Ru2Ni (P-3m1), (11-20)-oriented surface, slab thickness = 5.3 Å | DFT (PBE) | density of states within about 0.2 eV of the Fermi energy 1.438 states/eV per atom
Sc2O3 (R-3c), (0001)-oriented surface, slab thickness = 7.1 Å | SevenNet-l3i5 (machine-learned potential) | E_surf 1.19 J m⁻²
ordered Sn0.3Ge0.4Si0.3 (Cm), aluminum atom occupying a silicon lattice site (Al(Si)) (site 2 of 3), 1 out of 9 | LAK (remark: doubtful: the k-mesh, or the interpolation on it, may be too coarse) | substitution energy E_sub 0.30 eV
zinc-blende InP (F-43m), (110) surface, 8.4 Å film | DFT-LDA | ionization potential 5.27 eV [lab value: ionisation energy = 5.69 eV (zincblende, (110) face, 300 K, photoemission)]
LaBi3, (111) slab, thickness: approx. 9 Å | r²SCAN+rVV10 | WF 3.92 eV
LaAl2Ge2 (P-3m1) | DFT (PBE) | density of states within about 0.4 eV of the Fermi energy 0.374 states/eV per atom
spinel CdAl2O4 (Fd-3m) | MACE-MPA-0+D3(BJ) (machine-learned potential) | formation energy per atom -2.64 eV atom⁻¹ [lab value: formation enthalpy = -1917 kJ/mol (298 K, Kubaschewski's thermochemical tables)]
ordered ZrSn0.5Si0.5O4 (P-1) | MACE-MPA-0 (machine-learned potential) | mean atomic volume 11.7 Å³/atom
GaBNSb (P3m1), (11-20)-oriented surface, slab thickness = 8.6 Å | DFT (PBE) (remark: doubtful: it includes the strain energy of another functional's geometry) | E_surf 0.21 J m⁻²
ordered AlP0.75As0.25 (Amm2), carbon atom occupying a phosphorus lattice site (C(P)) (site 2 of 2), 1 out of 18 | DFT (r2SCAN) | cell length a 3.878 Å | lattice constant b 7.755 Å | cell parameter along the c axis 10.98 Å | average of the 4 shortest interatomic distances from the doping site 2.003 Å | change in average atomic volume -2.206 %
InGaSSe (R3m) | r²SCAN+D3(BJ) | calculated lowest direct band-gap energy E_dir 1.186 eV
ordered GaTe0.5Se0.5 (R3m), 2D form, 1 ML | PBE+D3(BJ) | calculated E_g 1.28 eV [lab value: GaTe0.5Se0.5 (alloy, monoclinic, C2/m): band gap = 1.8 eV (nanostructure, photoluminescence)]